[r²SCAN+SOC] Hf3IrAu2Al3 (space group P31m): density of states within about 0.4 eV of the Fermi level = 0.461 states/eV per atom
[r2SCAN] trigonal NiAuAgIn2 (space group No. 156): formation energy = -0.07 eV per atom
[HSE06] monoclinic Sc4AuSe3 (space group No. 13), (010) surface plane, 7.7 Å thick film (remark: doubtful: it includes the strain energy of another functional's geometry): surface energy = 1.26 J/m²
[PBEsol] orthorhombic Ni5In3Sn2 (space group No. 63): lowest optical phonon at the zone centre (negative if imaginary) = 51.16 cm⁻¹
[HSE06] tetragonal GeSiC (space group No. 109), (110) surface plane, 14.2 Å thick film: ionization energy = 5.32 eV
[PBEsol] Ag2CdGeSe2Te2 (space group Fmm2): lowest optical phonon at the zone centre (negative if imaginary) = 22.12 cm⁻¹
[r2SCAN] Pt2CuAl3 (space group P-4m2), neutral Al vacancy (next to 4 Pt), 24-atom cell: density of states within about 0.4 eV of the Fermi level = 0.376 states/eV per atom
[HSE06] ZrNi2Ga, (110) film, about 8 Å thick: work function = 3.81 eV
[rVV10] monoclinic Nb2TiSe6 (space group No. 12), freestanding sheet, 1 ML: work function = 5.15 eV
[r2SCAN] triclinic In5AlN5As (space group No. 1), neutral In vacancy (V_In) (site 1 of 5), 24-atom supercell (remark: doubtful: a missing or small moment may come from starting with too little spin, or none): density of states within about 0.4 eV of the Fermi level = 0.228 states/eV per atom
[vdW-DF2] monoclinic Na2AlScTeSe3 (space group No. 12): hole mass (harmonic mean over directions) = 0.336 m_e
[PBEsol] triclinic BeCd4SeS4 (space group No. 1): volume = 22.8 Å³ per atom
[PBEsol+D3(BJ)] monoclinic In2Ga6Se7S (space group No. 8): hole mass (harmonic mean over directions) = 0.272 m_e
[r2SCAN] PbFCl-type calcium hydride chloride, neutral H vacancy (V_H), 48-atom supercell: mean outward shift of the defect site's first shell of neighbours = 0.039 Å, largest shift of a host atom = 0.041 Å
[r2SCAN] monoclinic MgHf5Ir6 (space group No. 12), Fe-for-Ir substitution (Fe_Ir) (next to 6 Hf, 4 Ir and 2 Mg), 1 of 12 replaced: density of states within about 0.4 eV of the Fermi level = 0.504 states/eV per atom
[PBEsol] tetragonal Fe5Al4Si (space group No. 123), (101) surface plane, 5.5 Å thick film: work function = 4.06 eV
[r2SCAN] trigonal BaZn2Sb2 (space group No. 164): volume = 29.1 Å³ per atom
[r2SCAN] alpha-Cu3V2O8 (space group P-1), (001) surface, 12.1 Å film: electron affinity = 6.13 eV
[PBEsol] tetragonal Ir3PtAl4 (space group No. 123), (110) surface plane, 10.3 Å thick film: work function = 5.09 eV
[PBEsol+D3(BJ)] triclinic Ga7NP2As4 (space group No. 1), neutral Ga vacancy (V_Ga) (site 3 of 7), 28-atom cell, μi = μi(pure element) (remark: doubtful: it includes the strain energy of another functional's geometry): formation energy = 3.64 eV
[rVV10] monoclinic BiAs3S6 (space group No. 11), freestanding sheet, 1 ML: cleavage energy = 0.56 J/m²
[r2SCAN] YAlO3 (space group Pnma): volume = 10.2 Å³ per atom; vs experimental value: YAlO3 (P63/mmc): volume 12.34 Å³/atom (diffraction)
[BEEF-vdW] hexagonal ZrO (space group P-62m), B substituting for O, 1 in 18 (remark: doubtful: it includes the strain energy of another functional's geometry): substitution energy = 5.33 eV
[PBEsol] FeN2 (space group Pnnm), (010) surface, 9.1 Å film: density of states within about 0.2 eV of the Fermi level = 0.615 states/eV per atom, spin polarisation near the Fermi level = -4.45 %, largest spin moment on one atom = 0.851 μB